| crystal | symmetry | system | functional | remark | result | measured |
|---|---|---|---|---|---|---|
| MgZn3S2Se2 | R3m | - | PBEsol | - | density of electronic states g(E) within roughly 0.2 eV on either side of the Fermi level 0.120 states/eV per atom | - |
| HgPb6STe6 | No. 160 | - | r2SCAN | - | harmonic mean of the directional hole effective masses 0.353 mₑ | - |
| Lu2Mn3NiSn4 | C222 | on the lattice of Lu2Mn3NiGe4 | HSE06 | - | net magnetic moment μ 1.2 μ_B/atom | - |
| PbSe3Te2Zn4 | No. 160 | same cell size and shape as CdZn4Se3Te2 | N12 | - | calculated band-gap energy 0.8 eV | - |
| La3S3Se2TeTl3 | No. 8 | applied [100]–[010] shear of +3.6% | r2SCAN | without LO-TO splitting | highest optical phonon frequency at Γ 224 cm^-1 | - |
| rutile SnO2 | P42/mnm | +3.6% shear strain between [001] and [110] | r2SCAN | - | calculated minimum vertical band gap 1.755 eV | unstrained SnO2 (P42/mnm): band gap 3.6 eV (bulk) |
| Ba2Li2S5Zr | No. 12 | - | r2SCAN | - | mean nearest-neighbour (NN) distance of sulfur for a coordination number of 2 2.459 Å | - |
| Au3Bi2KRb2 | No. 166 | pressure: 2 GPa | r2SCAN | without LO-TO splitting | highest optical phonon frequency at Γ 164 cm^-1 | - |
| Ti4AuGaC2 | P-6m2 | - | HISS | - | calculated band-gap energy 0.0 eV | - |
| BiCu2Tl | No. 59 | - | WC | - | cell volume per atom 21 A^3/atom | - |
| ε-iron monosilicide | - | +3% biaxial strain in (001), no Poisson relaxation | HSE06 | - | calculated band-gap energy 1.4 eV | unstrained FeSi (cubic B20, P213): band gap 0.07 eV (single crystal, 10 K, infrared reflectivity with Kramers-Kronig analysis) |
| Ga6P2As3Sb | P-4m2 | - | SevenNet-0 (machine-learned potential) | - | cell volume per atom 24 A^3/atom | - |
| ordered GaAs0.5Sb0.5 | No. 115 | - | r2SCAN | - | minimum optical phonon frequency ω_min at the Γ point (imaginary modes negative) 46.93 cm^-1; average lattice thermal conductivity at 300 K 21.40 W/m-K; κL (⊥ c, 300 K) 22.48 W/m-K; κph ∥ c at 300 K 19.23 W/m-K; mean κ_lat of the monoisotopic crystal at T = 300 K 21.83 W/m-K | - |
| InMgRh2 | No. 123 | - | HSE06 | - | minimum optical phonon frequency ω_min at the Γ point (imaginary modes negative) 138.3 cm^-1 | - |
| Au2Pt | No. 164 | - | PET-OMAD-S (machine-learned potential) | - | cell volume per atom 16 A^3/atom | - |
| GeNi2PdPtSi | No. 99 | - | HSE06 | - | density of electronic states g(E) within roughly 0.4 eV on either side of the Fermi level 0.126 states/eV per atom; highest Gamma-point phonon wavenumber of the calculated cell 415.3 cm^-1; ΔE_mix vs. P4mm Pt2Ni2GeSi and P4mm Pd2Ni2GeSi -11.96 meV per atom | - |